| Crystal | Symmetry | System | Theory | Volume [Å³/atom] | experimental value |
|---|---|---|---|---|---|
| RhTbSi3 | I4mm | +0.75% biaxial strain in the (001) plane | CHGNet 0.3.0 (machine-learned potential) | 17.1 | - |
| Bi2AlPbLi | Pmmm | - | DFT (LDA) | 29.8 | - |
| CuInW2O8 | P2 | - | DFT (LDA) | 11.2 | CuInW2O8 (C2/c): volume = 11.68 Å³/atom (diffraction) |
| ordered CdSe0.25S0.25Te0.5 | Pm | -2.4% biaxial strain in the (001) plane | Stillinger-Weber (force field) | 29.0 | - |